formula & space group & theory & cell volume per atom [Å³ per atom] & experiment \\
\hline
ThNi2In & Fm-3m & r²SCAN & 18 & - \\
cubic Co$_{2}$VSn & Fm$\bar{3}$m & r²SCAN & 13 & volume 13.37 Å³/atom (diffraction) \\
cubic Ni$_{2}$FeO$_{4}$ & Fd$\bar{3}$m & r²SCAN & 10 & - \\
monoclinic FeTi$_{2}$O$_{5}$ & C2/c & r²SCAN & 11 & FeTi2O5 (Cmcm): volume 11.62 Å³/atom (diffraction) \\